DFT results

Q: What does PBE give for orthorhombic calcium iridate in Cmcm?
A: The net magnetic moment is 0.1 μB per atom.
In experiments on it, the saturation moment per atom is 0.008 μB (polycrystal, 5 K, SQUID magnetometry).

Task: estimate the LDA (VWN) result for rhombohedral PdNi in R-3m.
Answer: net magnetic moment 0.5 μB per atom

Task: estimate the PBE result for orthorhombic PtPd2Fe in Pmmm (on the lattice of FeCo2Pt).
Answer: net magnetic moment 0.9 μB per atom

Q: What does PBE+U give for Li2FeOF3 in P41?
A: The net magnetic moment is 0.0 μB per atom.

Q: What does PBE give for orthorhombic Co2Pt4Ge3 in Amm2 (-0.5% biaxial strain in the (001) plane)?
A: The net magnetic moment is 0.2 μB per atom.

Q: What does HSE03 give for tetragonal Cd2Cu3Co3N2 in P-4m2 (+2.4% biaxial strain in the (001) plane, other dimensions held)?
A: The net magnetic moment is 0.5 μB per atom.

Q: What does PBEsol give for L12 Ni3Al (on the lattice of MnNi3)?
A: The net magnetic moment is 0.2 μB per atom.
When unstrained Ni3Al (Pm-3m) is measured, the net moment is 0.0563 μB/atom (at a low temperature).

Task: estimate the r2SCAN result for tetragonal Mn2K3Cl7 in I4/mmm.
Answer: net magnetic moment 0.8 μB per atom

Q: What does PBE give for tetragonal Ni4PtPd2Fe in P4mm?
A: The net magnetic moment is 0.8 μB per atom.

Task: estimate the PBE+D3(BJ) result for trigonal ReW2NbS8 in P3m1 (remark: doubtful).
Answer: net magnetic moment 0.0 μB per atom

Task: estimate the PBE result for hexagonal NbVC2 in P-6m2 (at 10 GPa).
Answer: net magnetic moment 0.2 μB per atom

Q: What does PBE give for monoclinic MgMnOS in Cm (on the lattice of MnFeOS)?
A: The net magnetic moment is 0.0 μB per atom.